Mg3Hf2Ta2S8 [#1] by r²SCAN -> volume 17 Å³/atom
K2CoI3F [#8] by the learned potential PET-OMATPES, at its own relaxed structure and not DFT's -> equilibrium volume predicted by a machine-learned interatomic potential 40.59 Å³/atom, formation energy from a machine learning potential at its own optimized geometries -1.510 eV atom⁻¹, MLIP energy above competing phases (MLIP-relaxed structures) 52 meV atom⁻¹
silicon(IV) oxide [#122] by HSE06 -> computed smallest direct gap 7.47 eV; vs experimental value: SiO2 (P42/mnm): optical gap = 8.75 eV (single crystal, 290 K, optical absorption threshold)
GaIrO4 [#109] by r²SCAN -> magnetic moment 0.0 Bohr magnetons per atom
La2MgAg4In [P4/mmm] by r²SCAN -> volume 24 Å³/atom
NaTlPbO2 [#11] by r²SCAN+rVV10 -> magnetic moment 0.0 Bohr magnetons per atom
BiCdO2I [#38] by G₀W₀@r²SCAN (with r²SCAN's spin-orbit coupling added) -> computed min. direct gap (G0W0, incl. SOC) 2.89 eV, computed energy difference between the lowest direct and fundamental quasiparticle gaps (G₀W₀ including spin–orbit coupling) 0.11 eV
BaCd(SO4)2 [#5] by HSE06 -> magnetic moment 0.0 Bohr magnetons per atom